Within GGA-PBEsol, wurtzite CdS (+2.4% uniaxial strain parallel to [0001]) is found to have a cell volume per atom of 24.9 Å³ per atom. In experiments on unstrained CdS (P63mc), the volume is 25.12 Å³/atom (diffraction).
WMoO5 in Amm2 was studied in GGA-PBEsol, where its cell volume per atom equals 13.1 Å³ per atom.
Within DFT-LDA, VGeSi in F222 (+2.4% equibiaxial strain in (010)) is found to have a cell volume per atom of 13.6 Å³ per atom.
HfSiO4 in P2 was studied in GGA-PBEsol, where its cell volume per atom equals 18.6 Å³ per atom. In experiments on HfSiO4 (I41/amd), the volume is 10.73 Å³/atom (diffraction).